{"formula": "YIG (yttrium iron garnet)", "xc": "PBE", "remark": "of the electrons alone, at long wavelengths", "RI": 3.06, "Δn": 0.000, "measured": "refractive index = 2.22 (single crystal, at 1153 nm)"}
{"formula": "ilmenite nickel titanium trioxide", "case": "on the r2SCAN+U structure", "xc": "HSE06", "remark": "on the structure from r²SCAN+U, of the electrons alone, at long wavelengths", "RI": 2.27, "Δn": 0.151}
{"formula": "MgTa2O6", "sg": "P42/mnm", "xc": "HSE06", "remark": "of the electrons alone, at long wavelengths", "RI": 2.09, "Δn": 0.0903, "measured": "refractive index = 2.07 (in the basal plane, direct focusing in a polarizing microscope)"}
{"formula": "cubic double perovskite barium zinc tungstate", "xc": "r2SCAN", "remark": "of the electrons alone, at long wavelengths", "RI": 2.14, "Δn": 0.000}